Computed values

Compound  Space group  Functional  Computed minimum vertical gap between the valence and conduction bands [eV]  experimental value
rubidium lead bromide (RbPb2Br5)  I4/mcm  optB86b-vdW  3.07  optical gap = 3.51 eV (tetragonal layered, powder, optical absorption spectroscopy)